Computed values

formula	symmetry	system	measured	method	remark	volume [Å3/atom]
TiTaC2	P-3m1	-	-	HSE06 hybrid DFT	-	10.5
Cs2CaZn2Se3S	Cm	-	-	r2SCAN meta-GGA	-	29.1
HP-LaPdSn	-	uniaxial strain ε = +1.5% along [11-20]	-	DFT (PBEsol)	-	23.3
In2AlGa3As4Sb2	Cm	-	-	r2SCAN meta-GGA	-	26.8
TaTiPd4Zn2	Cmmm	-	-	r2SCAN meta-GGA	-	14.8
CaMg5Bi4	P-3m1	-	-	rSCAN	-	29.2
BSi2As	I-42d	+0.5% biaxial strain in the (100) plane	-	r2SCAN+SOC	-	16.3
Cs2RbGaF6	R-3	-	-	SCAN+rVV10	doubtful	18.7
GaAl2N3	I-4m2	biaxially strained by -3% in the (001) plane	-	DFT-LDA	-	10.2
NaCl	-	-	volume = 21.99 Å³/atom (293 K, diffraction)	rSCAN	-	21.5
PtRh	P-6m2	-	-	HISS	-	14.4
PtTi2S3Se3	P3m1	-	-	SCAN+rVV10	-	20.7
Ga2B2P3Sb	R3m	-	-	MACE-MPA-0 (machine-learned potential)	-	17.9
CuAgHgSnS4	I-4	-	-	r2SCAN+D3(BJ)-ATM	-	22.6
RbYRuH6	F-43m	-	-	r2SCAN meta-GGA	-	11.6
Cu2Ga2Se3S	C2	at 2 GPa	-	r2SCAN+rVV10	-	20.2
CaTiGa	P4/nmm	-	-	DFT (PBEsol)	-	22.4
CeRuAsO	P4/nmm	-	-	r2SCAN meta-GGA	-	17.2
AgCuZn2	Pmmn	-	-	r2SCAN+SOC	-	14.0
ordered Sn0.75Ge0.25Se2	C2	-	-	WC	-	30.1
MgAs2	I4122	external pressure of 3 GPa	-	revTPSS	-	22.5
ordered CaTiSn0.5Si0.5O5	C2	-	-	HSE06 hybrid DFT	-	12.4
Ga2STe2	I41md	-	-	MACE-MPA-0 (machine-learned potential)	-	35.0
Mg3NCl2I	Pm	-	-	DFT-LDA	-	22.7